* rhombohedral ordered Cd0.5Zn0.5S (R3m): DFT-PBEsol length of lattice vector a 3.938 Å, c lattice constant 39.22 Å
* cubic cobalt metal (Fm-3m): DFT-PBEsol length of lattice vector a 3.461 Å, D_calc 9.445 g/cm³, mean nearest-neighbour (NN) spacing 2.447 Å, shortest interatomic distance d_min 2.447 Å [measured: a = 3.544 Å (αCo (fcc)), density 8.7 g/cm³ (β, 293 K)]
* cubic disilver oxide (Pn-3m), nitrogen incorporated on the oxygen sublattice (N_O), 1-in-8 replacement: DFT-r2SCAN length of lattice vector a 4.739 Å, average distance from the impurity site to the 4 nearest atoms 2.001 Å, change in cell volume per atom -0.938 %
* In5PAs4 (Cm), Sn substituting for In (site 2 of 5), 1 in 15: DFT-PBEsol length of lattice vector a 7.465 Å, b-axis lattice constant 4.304 Å, c lattice constant 17.55 Å, average distance from the impurity site to the 4 nearest atoms 2.661 Å, change in cell volume per atom 0.790 %
* monoclinic In6Se5S (Cm): r2SCAN+D3(BJ) length of lattice vector a 20.39 Å, b-axis lattice constant 3.998 Å, c lattice constant 9.580 Å, D_calc 5.313 g/cm³, mean nearest-neighbour (NN) spacing 2.614 Å, angle β between the conventional lattice vectors a and c 116.7 °
* CuPt-ordered GaP0.5As0.5, antimony incorporated on the arsenic sublattice (Sb_As), 1-in-7 replacement: DFT-PBEsol length of lattice vector a 3.944 Å, c lattice constant 19.35 Å, average distance from the impurity site to the 4 nearest atoms 2.570 Å, change in cell volume per atom 1.802 %
* trigonal Zr3S2Se4 (P-3m1), arsenic incorporated on the sulfur sublattice (As_S), 1-in-8 replacement: r2SCAN+D3(BJ) length of lattice vector a 3.753 Å, c lattice constant 18.07 Å, average distance from the impurity site to the 3 nearest atoms 2.658 Å, change in cell volume per atom -0.509 %
* trigonal ordered TiSnS3.5Se0.5 (P3m1), bismuth incorporated on the tin sublattice (Bi_Sn) (site 2 of 2), 1-in-6 replacement: PBE+D3(BJ) length of lattice vector a 3.562 Å, c lattice constant 23.15 Å, average distance from the impurity site to the 6 nearest atoms 2.688 Å, change in cell volume per atom 1.170 %
* orthorhombic ordered Ge0.25Si0.75 (Pmm2), indium incorporated on the silicon sublattice (In_Si) (site 2 of 3), biaxially strained by +1% in the (100) plane ({110} in cubic notation), substituted fraction 1/24: DFT-PBEsol length of lattice vector a 3.908 Å, b-axis lattice constant 3.917 Å, c lattice constant 5.534 Å, average distance from the impurity site to the 4 nearest atoms 2.529 Å, change in cell volume per atom 0.893 %
* cubic caesium hexafluoroplatinate(IV) (Fm-3m): DFT-r2SCAN length of lattice vector a 9.033 Å, D_calc 5.181 g/cm³, mean nearest-neighbour (NN) spacing 2.228 Å, mean nearest-neighbor distance d_NN(F) 1.948 Å [measured: a = 9.055 Å (X-ray powder diffraction)]
* tetragonal ordered Ta0.5Nb0.5Ru (P4/mmm), zirconium incorporated on the tantalum sublattice (Zr_Ta), 1-in-8 replacement: DFT-PBEsol length of lattice vector a 3.049 Å, c lattice constant 6.717 Å, average distance from the impurity site to the 8 nearest atoms 2.718 Å, change in cell volume per atom 0.360 %
* rhombohedral ordered Hg0.5Zn0.5Te (R3m): DFT-PBE length of lattice vector a 4.536 Å, c lattice constant 22.28 Å, D_calc 6.539 g/cm³, mean nearest-neighbour (NN) spacing 2.732 Å, shortest interatomic distance d_min 2.674 Å
* orthorhombic ordered In0.5Ga0.5P0.75As0.25 (Cmm2): DFT-r2SCAN length of lattice vector a 8.066 Å, b-axis lattice constant 8.087 Å, c lattice constant 5.770 Å
* cubic SrPbNb2O6 (Fm-3m), thallium incorporated on the lead sublattice (Tl_Pb), 1-in-4 replacement: DFT-r2SCAN length of lattice vector a 8.092 Å, change in cell volume per atom -0.140 %
* monoclinic Hf2ZrSe6 (C2/m): PBE+D3(BJ) length of lattice vector a 13.75 Å, b-axis lattice constant 3.729 Å, c lattice constant 8.850 Å, D_calc 6.998 g/cm³, mean nearest-neighbour (NN) spacing 2.669 Å, angle β between the conventional lattice vectors a and c 105.3 °
* Ti5NbC3N3 (Cm), Se substituting for N (next to 2 Nb and 4 Ti), 16.7% Se: DFT-r2SCAN length of lattice vector a 10.35 Å, b-axis lattice constant 3.117 Å, c lattice constant 8.793 Å, average distance from the impurity site to the 6 nearest atoms 2.448 Å, change in cell volume per atom 6.463 %